Computed values

Task: estimate the rev-vdW-DF2 result for SnGeTe4 (Cmc21) (remark: doubtful: it includes the strain energy of another functional's geometry).
Answer: formation energy -0.04 eV per atom

Experimentally, Ga0.75Al0.25N (alloy, P63mc) has a band gap of 3.95 eV (film, 106 nm, 300 K, spectroscopic ellipsometry).
Task: estimate the GGA-PBEsol result for ordered Ga0.75Al0.25N (Amm2) (under uniaxial strain of +2% in the [010] direction).
Answer: calculated smallest direct gap 2.104 eV

Task: estimate the GGA-PBEsol result for a two-dimensional crystal of MoTiTe4 (uniaxial strain of -2% parallel to the shortest primitive vector).
Answer: density of states within about 0.2 eV of the Fermi level 0.605 states/eV per atom, energy relative to the unstrained cell 3.769 meV/atom and uniaxial stress, positive in tension -1.819 N/m

Task: estimate the MACE-MPA-0 (machine-learned potential) result for BiIn3O6 (R3) (-1.2% biaxial strain in the (11-20) plane).
Answer: volume 13.9 Å³ per atom

In experiments on CaCr2O4 (Pnma), the ordered moment is 2.88 μB (for Cr, 1.5 K, neutron powder diffraction).
Q: What does PBEsol+U give for CaCr2O4 (Imma)?
A: The largest spin moment on one atom is 2.770 μB.

Task: estimate the GGA-PBE result for Ru3YSi2 (P6/mmm).
Answer: density of states within about 0.2 eV of the Fermi level 0.925 states/eV per atom

Q: What does PET-OMat-S (machine-learned potential) give for ordered Mg0.5Zn0.5O (R3m) (under uniaxial strain of +1.2% in the [11-20] direction)?
A: The energy relative to the unstrained cell is 0.694 meV/atom and the uniaxial stress, positive in tension is 1.512 GPa.

Q: What does MACE-MPA-0 (machine-learned potential) give for ordered AlP0.5As0.5 (P3m1) (under biaxial strain of +3% in the (0001) plane, other dimensions fixed)?
A: The energy relative to the unstrained cell is 23.88 meV/atom and the mean in-plane stress, positive in tension is 5.457 GPa.

Task: estimate the GGA-PBEsol result for La-123 (La-123) ((001) in-plane biaxial strain of +0.8%).
Answer: volume 13.6 Å³ per atom

Task: estimate the HSE06@PBE result for SnGeO4 (P21/c) (-0.8% biaxial strain in the (001) plane).
Answer: calculated band gap 2.71 eV

Task: estimate the LDA result for Cu3Ni (Cmmm).
Answer: density of states within about 0.2 eV of the Fermi level 0.501 states/eV per atom and mean Fermi velocity 4.965 10⁵ m/s

Q: What does GGA-PBE give for Y4PO4Cl (P2/m)?
A: The calculated smallest direct gap is 1.593 eV.

Q: What does HSE give for Hf3SiO8 (Cmmm) (Pmmn order) (remark: doubtful: it includes the strain energy of another functional's geometry)?
A: The energy relative to the Immm order is -6.202 meV/atom.

Task: estimate the GGA-PBE result for CdSnS2 (P4/mmm).
Answer: density of states within about 0.2 eV of the Fermi level 0.180 states/eV per atom

Q: What does r²SCAN give for ZrMg (R-3m) (remark: without LO-TO splitting)?
A: The highest zone-center phonon frequency is 234 cm⁻¹.

Q: What does WC give for Hf2ZrSe6 (Immm)?
A: The density of states at the Fermi level is 0.269 states/eV per atom.